DFT results

compound, symmetry, case, theory, remark, result, expt.
YNi₂Si₂, "I4/mmm, no. 139", -, PBEsol, -, volume 14.6 Å³ per atom, volume = 14.97 Å³/atom (diffraction)
ordered Mg₀.₅Cd₀.₅Te, "P-4m2, no. 115", -, r²SCANh, -, calculated energy band gap 2.40 eV, -
PbAs₂O₆, "P-31m, no. 162", -, HSE06@PBE, -, calculated energy band gap 3.41 eV, -
In, Im-3m, +2% uniaxial strain along [111], BLYP, -, calculated energy band gap 0.00 eV, "unstrained In (I4/mmm): band gap = 0 eV (a metal, no gap)"
HfTaN₂, "C2, no. 5", -, r2SCAN, -, calculated energy band gap 0.00 eV, -
InGaAlN₃, "P3m1, no. 156", -, PBE, -, a-axis lattice constant 3.292 angstrom; c lattice constant 8.160 angstrom; mass density 5.498 g/cm^3; average distance from each atom to its closest neighbor 1.967 angstrom; minimum first-shell coordination distance d_min of Ga 1.976 angstrom; longest Ga bond length in the first coordination shell 2.007 angstrom, -
Ti₂Ru₃RhAl₂, "P4/mmm, no. 123", -2% biaxial strain in the (001) plane, PET-OMAD-S (machine-learned potential), -, ΔE vs. the undeformed cell 13.74 meV atom⁻¹; mean biaxial stress (tension positive) -8.073 GPa, -
ordered W₀.₅Mo₀.₅N, "P-6m2, no. 187", +2% biaxial strain in the (0001) plane, PET-MAD-S 1.6 (machine-learned potential), -, lowest q = 0 optical phonon frequency ν_opt (minus sign if imaginary) 85.36 cm⁻¹, -
θ-TaN, P-6m2, +1.5% biaxial strain in the (0001) plane, PBE, without LO-TO splitting, maximum zone-center phonon frequency (no LO-TO splitting) 510 cm⁻¹, -
ordered Mg₀.₅Zn₀.₅Te, "Cm, no. 8", -, PBE, -, calculated energy band gap 1.62 eV, -
karrooite (MgTi2O5), Cmcm, +0.5% biaxial strain in the (001) plane, rigid-ion Morse (force field), -, ΔE vs. the undeformed cell 0.619 meV atom⁻¹; mean biaxial stress (tension positive) 1.689 GPa, -
HgMg₂SeTe₂, "P3m1, no. 156", -, SevenNet-l3i5 (machine-learned potential), without LO-TO splitting, maximum zone-center phonon frequency (no LO-TO splitting) 267 cm⁻¹, -
In₄NPSb₂, "R3m, no. 160", at 1 GPa, PBEsol, -, a-axis lattice constant 4.166 angstrom; c lattice constant 42.31 angstrom; mass density 5.857 g/cm^3; average distance from each atom to its closest neighbor 2.487 angstrom, -
RuVO₄, "Cmmm, no. 65", -, SevenNet-0 (machine-learned potential), doubtful: it relaxed to a cell whose proportions differ from the given one's by over 8%, lowest q = 0 optical phonon frequency ν_opt (minus sign if imaginary) 74.72 cm⁻¹, -
ordered W₀.₄Mo₀.₆, "C2/m, no. 12", "+1.5% uniaxial strain along [100], other dimensions held", r2SCAN, -, average distance from each atom to its closest neighbor 2.742 angstrom; minimum first-shell coordination distance d_min of W 2.744 angstrom; longest W bond length in the first coordination shell 2.762 angstrom, -
KYZr₂O₆, "Amm2, no. 38", -, r2SCAN, -, volume 14.1 Å³ per atom, -
KLiBi2O6, R3, -, MACE-MPA-0 (machine-learned potential), -, lowest q = 0 optical phonon frequency ν_opt (minus sign if imaginary) 87.45 cm⁻¹, -
TiAl, "P-6m2, no. 187", -1% biaxial strain in the (0001) plane, PBE, -, volume 16.5 Å³ per atom, -
BaCaAsI, "Pmm2, no. 25", -, r2SCAN, -, heat of formation -1.41 eV/atom, -
GeSiCSn, "Cm, no. 8", at 10 GPa, LDA, -, average DOS within approximately ±0.2 eV of the Fermi level 0.317 states/eV per atom, -
high quartz (SiO₂), -, +0.8% biaxial strain in the (11-20) plane, PBE, -, strain along the (11-20) plane normal -0.818 %, -
CeNi5, P6/mmm, "at 12 GPa, started as P6/mmm", PBEsol, doubtful, magnetization M 0.12 Bohr magnetons per atom, -
Hg4STe2Se, Pmm2, -, Stillinger-Weber (force field), without LO-TO splitting, maximum zone-center phonon frequency (no LO-TO splitting) 328 cm⁻¹, -
As₂Te₃, -, atomically thin sheet, revPBE, -, calculated E_g^dir 0.874 eV, -
ordered Sc₀.₅In₀.₅N, "P4/mmm, no. 123", -, PW91, doubtful, harmonic mean of the directional hole effective masses 0.535 mₑ, -
Pb₃ZrTi₂O₉, "Pmm2, no. 25", -4.5% biaxial strain in the (010) plane, HSE06, -, calculated E_g^dir 3.527 eV, -
CdZnSeTe, Pmm2, -, LDA, -, heat of formation -0.46 eV/atom, -
HgSb3, I4/mmm, -, vdW-DF-cx, -, average v_F 10.17 10⁵ m/s, -
WTi₂ReS₈, "P3m1, no. 156", -, PBE+D3(BJ), -, mass density 5.643 g/cm^3; average distance from each atom to its closest neighbor 2.406 angstrom; a-axis lattice constant 3.235 angstrom; c lattice constant 23.45 angstrom; average Ti-site bond length (6 nearest neighbors) 2.409 angstrom, -
ilmenite-type MgGeO₃, -, "+1.5% uniaxial strain along [11-20], other dimensions held", HSE06@PBE, -, calculated E_g^dir 5.907 eV, "unstrained MgGeO3 (Pbca): optical gap = 5.68 eV (polycrystal, 295 K, diffuse reflectance)"
CsPbBr3, Amm2, -, PET-OMat-S (machine-learned potential), -, volume 42.1 Å³ per atom, CsPbBr3 (Pnma): volume = 39.83 Å³/atom (diffraction)
NaNbO₃, "Pm, no. 6", -, SevenNet-0 (machine-learned potential), doubtful, total energy with respect to the Pm-3m structure -13.05 meV atom⁻¹, -